Simulation summary

We ran mBEEF on a neutral Bi-on-Sn antisite defect (Bi_Sn) (site 1 of 2) in Bi1 Li1 Se4 Sn2 in P2/m (relative to the pure elements, supercell of 32 atoms) (remark: doubtful: it includes the strain energy of another functional's geometry) and found that its ΔEf is 0.54 eV. We ran r2SCAN meta-GGA on the (100) surface of Cs2IrFCl5 in I4mm (10.7 Å film) (remark: doubtful: the smearing may have much effect on the result) and found that its CBM depth below vacuum is 5.98 eV. We ran r2SCAN meta-GGA on a neutral O vacancy (V_O) (site 2 of 3) in Hf1 O6 Sn1 Sr2 in P21/c (supercell of 40 atoms) and found that its max. displacement of host atoms is 0.403 Å. We ran HSE06 hybrid DFT on Sc3AsSe2 in C2/m and found that its θD^el is 395.6 K. When the (1 1 0) Au1 Ga1 Sr4 surface in P4/mmm (thickness t = 5.4 Å) is calculated with GGA-PBEsol, the γ_surf is 0.48 J/m^2. We ran HSE06 hybrid DFT on the (0001) Fe1 Ni3 surface in P63/mmc (thickness t = 6.0 Å) (remark: doubtful: it includes the strain energy of another functional's geometry) and found that its γ_surf is 1.77 J/m^2. When a P-for-Se substitution (P_Se) (site 1 of 2) in Ag2 Ga2 Se3 Te1 in C2 (1 of 12 replaced) is calculated with vdW-DF2, the substitutional energy is 1.20 eV. When Ba6O5F in C2/m is calculated with vdW-DF3-opt2, the average DOS within approximately ±0.4 eV of the Fermi level is 0.186 states/eV per atom. We ran GLLB-SC on the (0001) Ge1 Si1 surface in P-6m2 (19.3 Å layer with hydrogen surface passivation) and found that its calculated smallest direct gap is 1.109 eV. We ran r2SCAN meta-GGA on a Bi-for-As substitution (Bi_As) (next to 1 Al, 1 Ga and 2 In) in Al1 As3 Ga1 In1 in C2 (1 of 18 replaced) and found that its unit-cell edge length a is 5.842 Å, its cell length b is 17.53 Å, its unit-cell parameter c is 5.863 Å, its average bond length at the dopant site (4 nearest neighbors) is 2.724 Å and its relative variation of the volume per atom is 1.841 %. When Cu3AsTe4 in Pmn21 is calculated with PET-OMat-S (machine-learned potential) (remark: without LO-TO splitting), the highest phonon wavenumber at q = 0 (without LO–TO splitting) is 181 cm⁻¹. When a neutral In-on-Ga antisite (site 1 of 6) in InGa6Sb7 in P1 (28-atom cell) is calculated with r2SCAN meta-GGA, the calculated largest gap near EF is 0.361 eV and the calculated HOMO-LUMO energy gap ΔEHL is 0.361 eV. We ran r2SCAN meta-GGA on a Cd-for-In substitution (Cd_In) (6-fold site) in In5 Sr1 in F-43m (1 of 20 replaced) (remark: doubtful) and found that its average DOS within approximately ±0.4 eV of the Fermi level is 0.462 states/eV per atom. We ran HSE06 hybrid DFT on the (0 1 0) double perovskite MgLa2RhO6 surface (thickness t = 11.2 Å) (remark: doubtful: this k-mesh is coarse for a metal) and found that its CBM depth below vacuum is 4.74 eV. When Ge2 Li4 N6 Sr3 in C2/m is calculated with HSE06 hybrid DFT, the calculated largest gap near EF is 3.393 eV and the calculated HOMO-LUMO energy gap ΔEHL is 3.393 eV. We ran r²SCAN+D3(BJ)-ATM+SOC on the (1 1 0) As1 Ba2 Bi1 Cd1 surface in Cmc21 (thickness t = 18.3 Å) (remark: doubtful: it includes the strain energy of another functional's geometry) and found that its γ_surf is 0.73 J/m^2. We ran DFT-LDA on Ge2 Si2 Y3 in C2/m and found that its calculated Eg is 0.00 eV. We ran r2SCAN meta-GGA on Pb4Sn2Mg2Te3S5 in P1 and found that its conduction-band effective mass is 0.41 m0. When the (0 0 1) Se1 Te1 surface in P212121 (thickness t = 16.8 Å) is calculated with AM05, the ionization potential (IP) is 4.58 eV. When a two-dimensional (2D) nanosheet of 2H-VSe2 (1-layer slab) is calculated with DFT-LDA, the ionization potential (IP) is 5.91 eV. We ran GGA-PBEsol on a neutral Pd-on-Pt antisite defect (Pd_Pt) in Pd1 Pt1 Sc2 in Fm-3m (relative to the pure elements, supercell of 32 atoms) and found that its ΔEf is 0.71 eV. We ran r2SCAN meta-GGA on the (1 0 0) Ge1 Hf1 Ir1 surface in Pnma (thickness t = 9.7 Å) and found that its average nearest-neighbor distance is 2.500 Å, its vertical distance between the film's topmost and bottommost nuclei is 8.670 Å and its minimum interatomic distance is 2.396 Å. When I2 Sr1 in R-3m is calculated with rVV10, the average volume per atom is 45.0 Å³ per atom. In the lab, I2 Sr1 (Pbca) shows a volume of 41.18 Å³/atom (diffraction). We ran HSE06 hybrid DFT on neutral Li in an interstitial position (Li_i) in Al2 Ge1 O9 Ti2 in C2/m (relative to the pure elements, supercell of 56 atoms) and found that its ΔEf is -1.40 eV. When Cl2 O2 Pb2 Sr1 in C2/m is calculated with rev-vdW-DF2, the average volume per atom is 24.3 Å³ per atom. When the (0 0 1) Co1 P1 S1 surface in P21/c (thickness t = 13.3 Å) is calculated with HSE06 hybrid DFT, the ionization potential (IP) is 5.74 eV. We ran optB88-vdW on a Ga-for-Pt substitution (Ga_Pt) (10-fold site) in Al21 Pt8 in I41/a (1 of 16 replaced) and found that its average DOS within approximately ±0.4 eV of the Fermi level is 0.224 states/eV per atom. When the (010) surface of BaCuSbSe3 in P21/m (8.2 Å film) is calculated with HISS, the ionization potential (IP) is 4.91 eV. When a Ca-for-Ti substitution (Ca_Ti) in Se4 Ti1 Zr1 in P2/m (1 of 4 replaced) is calculated with rVV10, the average DOS within approximately ±0.4 eV of the Fermi level is 0.338 states/eV per atom. We ran HISS on the (1 1 0) Co2 Mn1 Ta1 surface in Fm-3m (thickness t = 8.3 Å) and found that its total magnetic moment per atom is 1.50 Bohr magnetons per atom. When the (100) surface of NaIO3 in Pnma (12.8 Å film) is calculated with HSE06 hybrid DFT, the calculated smallest direct gap is 5.021 eV. We ran r2SCAN meta-GGA on a Hf-for-Mo substitution (Hf_Mo) (next to 2 Mo and 6 V) in Mo4 V3 in R-3 (1 of 16 replaced) and found that its average DOS within approximately ±0.4 eV of the Fermi level is 0.802 states/eV per atom.